DFT results

Calculations on L12 AuPd3 with PBEsol yield a mean atomic volume of 15.1 Å^3/atom.
With G₀W₀@r²SCAN, we obtain for trigonal CsSb3Te2 in No. 164 (start: r²SCAN) a minimum direct band gap Eg (G0W0 on r2SCAN) of 0.66 eV and a smallest vertical gap minus band gap by single-shot GW on r2SCAN orbitals of 0.02 eV.
Experimentally, GdF3 (Pnma) has a formation enthalpy of -1699 kJ/mol (298.15 K, fluorine bomb calorimetry). Calculations on cubic GdF3 in No. 225 with r2SCAN yield an enthalpy of formation of -4.17 eV/atom.
Calculations on Ta2Nb in Cmme with isotropic Eliashberg theory in PBEsol yield a Tc (isotropic Migdal–Eliashberg) of 10.0 K.
With r²SCAN+rVV10, we obtain for enargite (Cu3AsS4) a net magnetic moment μ of 0.00 μ_B/atom.
With r²SCAN+rVV10, we obtain for trigonal Ta2Si2C3P2 in No. 164 a net magnetic moment μ of 0.00 μ_B/atom.
With r2SCAN, we obtain for monoclinic CoCuSmCaO6 in No. 8 a mean atomic volume of 10.6 Å^3/atom.
In experiments on Sb2O3 (Fd-3m), the volume is 17.34 Å³/atom (diffraction). Calculations on senarmontite (Sb2O3) with r²SCAN+rVV10 yield a mean atomic volume of 17.1 Å^3/atom.